Computed values

rhombohedral ZrMoN<sub>2</sub> in R-3m by MACE-MPA-0 (machine-learned potential) → volume per atom 11 Å^3/atom
tetragonal calcium digermanide in I4/mmm by PET-OMat-S (machine-learned potential) → volume per atom 23 Å^3/atom
tetragonal NaLiZnS<sub>2</sub> in I-4m2 by PET-OMat-S (machine-learned potential) → volume per atom 19 Å^3/atom
rhombohedral Na<sub>2</sub>HfCr<sub>3</sub>O<sub>8</sub> in R-3m by PBE+U → volume per atom 12 Å^3/atom
orthorhombic Cs<sub>2</sub>MnO<sub>2</sub> in Ibam by PBE+U → volume per atom 25 Å^3/atom
monoclinic CuBiBr<sub>2</sub>I<sub>2</sub> in P2/m, at 1.5 GPa by DFT-LDA → volume per atom 28 Å^3/atom
monoclinic SnPbSeTe in P2<sub>1</sub>/m by GGA-PBEsol → volume per atom 30 Å^3/atom
tetragonal MnCo<sub>6</sub>Pt in P4/mmm by MACE-MPA-0 (machine-learned potential) → volume per atom 12 Å^3/atom
alpha-cesium lead iodide in Pm-3m by r²SCAN → volume per atom 51 Å^3/atom; vs measured: CsPbI3 (Pnma): volume 44.39 Å³/atom (293 K, diffraction)
monoclinic In<sub>4</sub>GaBP<sub>6</sub> in Cm by r²SCAN → volume per atom 22 Å^3/atom
AlIn3O6 in R3, -1% biaxial strain in the (10-10) plane by PET-OMAD-S (machine-learned potential) → volume per atom 11 Å^3/atom
tetragonal ordered W<sub>0.5</sub>Mo<sub>0.5</sub>O<sub>3</sub> in P4mm by PET-OMAD-S (machine-learned potential) → volume per atom 14 Å^3/atom